Q: What does HSE06 give for HfZrIr2Co2In2 (space group P-4m2)?
A: The theoretical band gap is 0.00 eV.

Q: What does GLLB-SC give for cubic spinel cadmium indate (under 4 GPa)?
A: The theoretical smallest direct gap is 2.958 eV.

Q: What does MS0 give for C₂₆H₂₆Br₂N₂S₃ (space group No. 2) (remark: doubtful: it includes the strain energy of another functional's geometry)?
A: The formation energy is -0.08 eV per atom.

Q: What does PBEsol give for Co5Pt4 (space group I4/mmm)?
A: The formation energy is -0.07 eV per atom.

Task: estimate the PET-MAD-S 1.6+D3(BJ) (machine-learned potential) result for indium monoselenide (space group No. 12) (-0.5% biaxial strain parallel to (100)) (remark: doubtful: it relaxed to a cell whose proportions differ from the given one's by over 8%).
Answer: energy relative to the unstrained cell 0.289 meV/atom and mean in-plane stress, positive in tension -0.310 GPa

Task: estimate the HSE06 result for tetragonal perovskite BTO (uniaxially strained by -2.4% along [110]).
Answer: theoretical smallest direct gap 3.572 eV
In the lab, unstrained BaTiO3 (tetragonal, P4mm) shows a smallest direct gap of 3.13 eV (single crystal, 298 K, from k^2 extrapolation, optical absorption edge).

Task: estimate the MACE-MPA-0 (machine-learned potential) result for RhPdIn₂ (space group No. 123) (P4/mmm ordered phase, 67% dissimilar pairs) (remark: doubtful: it relaxed to a cell whose proportions differ from the given one's by over 8%).
Answer: volume 17.4 Å³ per atom

Task: estimate the PBEsol result for ScTe₄ (space group No. 124).
Answer: shear modulus (Hill average) 20.41 GPa, Young's modulus (Hill average) 50.03 GPa, elastic constant C11 82.59 GPa, elastic constant C12 28.38 GPa, elastic constant C13 6.91 GPa and elastic constant C33 44.46 GPa

Task: estimate the vdW-DF-C09 result for ScZn5 (space group P6/mmm).
Answer: theoretical band gap 0.00 eV

Q: What does r2SCAN give for Hg2ZnS2Se (space group I4mm)?
A: The reflectance at 589 nm is 31.81 %, the refractive index at 589 nm is 3.434, the refractive index at 193 nm is 1.274 and the extinction coefficient at 193 nm is 1.631.

Q: What does PBEsol give for Mn4NiC2As (space group P-6m2)?
A: The lattice constant a is 2.889 Å, the lattice constant c is 11.54 Å, the density is 7.516 g/cm³, the mean distance to the nearest neighbour is 2.088 Å, the shortest distance from C to its first shell of neighbours is 1.938 Å and the longest distance from C to its first shell of neighbours is 1.974 Å.

Q: What does PBEsol give for TaCoNi₂ (space group No. 139)?
A: The density of states within about 0.2 eV of the Fermi level is 1.158 states/eV per atom, the mean Fermi velocity is 1.516 10⁵ m/s and the energy relative to the Amm2 structure is 52.49 meV/atom.

Q: What does HSE06 give for IrCuAl₂ (space group No. 67) (uniaxially strained by -2.4% along [010])?
A: The theoretical band gap is 0.00 eV.

Task: estimate the PET-OMat-S (machine-learned potential) result for MnPt₂Ni₃ (space group No. 47).
Answer: formation energy -0.13 eV per atom

Q: What does HSE06 give for Tl₆OSe₂ (space group No. 164)?
A: The electron effective mass is 0.20 electron masses.

Q: What does r2SCAN give for GeSi13 (space group Cm) (-0.8% uniaxial strain along [010])?
A: The electron effective mass is 0.26 electron masses.

Task: estimate the PBEsol result for MnWP₂ (space group No. 194) (remark: without LO-TO splitting).
Answer: highest zone-center phonon 420 cm⁻¹

Task: estimate the MACE-MPA-0 (machine-learned potential) result for MoRh₃Al₂ (space group No. 123) (uniaxially strained by -0.75% along [001]).
Answer: energy relative to the unstrained cell 0.539 meV/atom and uniaxial stress, positive in tension -1.655 GPa

Task: estimate the LDA result for Pb₂AuO₂I (space group No. 166).
Answer: lowest optical phonon at the zone centre (negative if imaginary) 30.84 cm⁻¹

Task: estimate the HISS result for tin tetrafluoride (space group No. 15) (under 3 GPa).
Answer: theoretical band gap 6.75 eV

Task: estimate the MACE-MPA-0 (machine-learned potential) result for Cu₄Zn₃ (space group No. 139).
Answer: lowest optical phonon at the zone centre (negative if imaginary) 86.16 cm⁻¹

Q: What does PBEsol give for SrB₂PtO₆ (space group No. 148)?
A: The electron effective mass is 2.53 electron masses.

Task: estimate the rMS-RPBEl result for V2WSi6 (space group C222).
Answer: density of states within about 0.2 eV of the Fermi level 0.443 states/eV per atom

Q: What does optB88-vdW give for Cs4Au2PBi (space group Amm2)?
A: The theoretical smallest direct gap is 1.018 eV.

Task: estimate the PBEsol result for Pd₂CdAuZn (space group No. 63).
Answer: bulk modulus 150 GPa

Task: estimate the r2SCAN result for Ag12NiIn3 (space group P4/mmm) (+2.4% uniaxial strain along [001], other dimensions held).
Answer: mean distance to the nearest neighbour 2.893 Å, shortest distance from Ni to its first shell of neighbours 2.793 Å and longest distance from Ni to its first shell of neighbours 2.953 Å

Q: What does rVV10 give for C₁₇H₁₀FN₃O₂ (space group No. 2) (under 4.5 GPa)?
A: The lattice constant a is 5.315 Å, the lattice constant b is 6.752 Å, the lattice constant c is 15.24 Å, the density is 1.888 g/cm³, the mean distance to the nearest neighbour is 1.187 Å and the shortest distance from F to its first shell of neighbours is 1.376 Å.
Measurements on C17H10FN3O2 (P-1) find a = 5.803, b = 7.565, c = 15.752 Å (single crystal, 293 K, single-crystal X-ray diffraction, on the paper's own axes).

Q: What does PBEsol give for Mo3Cr2 (space group P4/mmm)?
A: The formation energy is 0.07 eV per atom.

Task: estimate the r2SCAN result for Au₄In₃Sb₃ (space group No. 156) (-2% biaxial strain parallel to (0001)).
Answer: strain normal to the (0001) plane 2.487 %

Q: What does r2SCAN give for SnTe (space group P63/mmc) (started as NiAs type)?
A: The volume is 33.0 Å³ per atom.
As measured, SnTe (Fm-3m) has a volume of 31.45 Å³/atom (diffraction).

Task: estimate the MACE-MPA-0 (machine-learned potential) result for Mn₃Au₄In (space group No. 139) (remark: not the ground state).
Answer: shear modulus (Hill average) 22.52 GPa, Young's modulus (Hill average) 62.95 GPa, elastic constant C11 150.9 GPa, elastic constant C12 56.49 GPa, elastic constant C13 98.97 GPa and elastic constant C33 112.4 GPa

Task: estimate the HSE06 result for PbBi₂HfO₆ (space group No. 146).
Answer: density 9.423 g/cm³, mean distance to the nearest neighbour 2.163 Å and lattice constant a 6.026 Å